Calculated properties

* matlockite-type CaIF (space group P4/nmm): HSE calculated energy band gap 5.26 eV
* rhombohedral potassium tetrahydridoborate (KBH$_{4}$) (space group R3m): HSE calculated energy band gap 7.39 eV
* orthorhombic Te$_{2}$SeO$_{7}$ (space group Pmn2$_{1}$): r²SCAN+D4 calculated energy band gap 3.65 eV
* NaCdSb (space group Pnma): HSE calculated energy band gap 0.63 eV
* orthorhombic BaCaCdSb$_{2}$ (space group Cmc2$_{1}$): HSE calculated energy band gap 0.76 eV
* tetragonal Ti$_{2}$Si$_{2}$SbTe (space group P4mm): r²SCAN calculated energy band gap 0.00 eV
* monoclinic Lu(SeO$_{3}$)F (space group P2$_{1}$/m): HSE calculated energy band gap 5.54 eV
* tetragonal Pb$_{3}$IF$_{5}$ (space group P4/nmm): r²SCAN+rVV10 calculated energy band gap 2.78 eV
* rhombohedral antimony(III) bromide (SbBr$_{3}$) (space group R-3): HSE calculated energy band gap 3.37 eV
* hexagonal Ba$_{2}$ZnCl$_{6}$ (space group P-62m): HSE calculated energy band gap 5.36 eV
* SrAlF5 (space group I4/m): HSE calculated energy band gap 9.45 eV
* Na2Ti3O7 (space group P21/m): HSE calculated energy band gap 4.81 eV; vs measured: optical gap 3.7 eV (pristine, undoped, UV-vis diffuse reflectance)
* AgSn3SbTe5 (space group R3m): HSE calculated energy band gap 0.35 eV
* trigonal PbVO$_{4}$ (space group P-3): r²SCAN calculated energy band gap 2.69 eV
* orthorhombic Sr$_{3}$O(O$_{2}$)$_{2}$ (space group Imm2): r²SCAN calculated energy band gap 3.83 eV
* monoclinic RaAg$_{2}$Tl (space group C2/m): r²SCAN calculated energy band gap 0.00 eV
* cubic barium metatitanate: DD-r²SCANH with spin-orbit coupling calculated energy band gap 3.51 eV; vs measured: band gap 3.41 eV (thermal gap from high-temperature equilibrium conductivity (above 600 C), conductivity minimum vs PO2)
* tetragonal LiInH$_{4}$ (space group I4$_{1}$/a): an optimally tuned hybrid with spin-orbit coupling calculated energy band gap 4.92 eV
* orthorhombic indium(II) sulfide (InS) (space group Pnnm): HSE calculated energy band gap 2.20 eV; vs measured: band gap 1.9 eV (single crystal, 300 K, optical measurements)
* orthorhombic SrPdPb (space group Pnma): r²SCAN calculated energy band gap 0.00 eV
* orthorhombic CuNH$_{2}$ (space group Cmcm): HSE calculated energy band gap 2.96 eV
* trigonal caesium antimony iodide (Cs$_{3}$Sb$_{2}$I$_{9}$) (space group P-3m1): HSE calculated energy band gap 1.84 eV; vs measured: band gap 2.04 eV (2D layered, approximate)
* cubic ordered Mg$_{0.2}$Hg$_{0.8}$ (space group Im-3m): GGA-PBEsol calculated energy band gap 0.00 eV
* rhombohedral dicobalt trioxide (Co$_{2}$O$_{3}$) (space group R-3c): r²SCAN calculated energy band gap 1.27 eV; vs measured: Co2O3 (phase not stated): band gap 1.8 eV (approximate value)
* hexagonal Cs$_{3}$Be$_{2}$I$_{7}$ (space group P6$_{3}$): HSE calculated energy band gap 4.06 eV
* hexagonal NaHgBS$_{3}$ (space group P-6c2): HSE calculated energy band gap 2.86 eV
* TlAs (space group P21/m): r²SCAN calculated energy band gap 0.00 eV
* hexagonal lithium zinc phosphide (LiZnP) (space group P6$_{3}$mc): TASK calculated energy band gap 2.14 eV; vs measured: LiZnP (F-43m): band gap 2.04 eV (direct)
* triclinic SrGa$_{2}$SiS$_{6}$ (space group P1): HSE calculated energy band gap 3.72 eV
* OsSbTe (space group P21/c): HSE calculated energy band gap 1.45 eV
* HgAsS3 (space group P-1): r²SCAN+rVV10 calculated energy band gap 1.73 eV
* SmCrS3 (space group Pnma): HSE (remark: 4f levels left out) calculated energy band gap 1.06 eV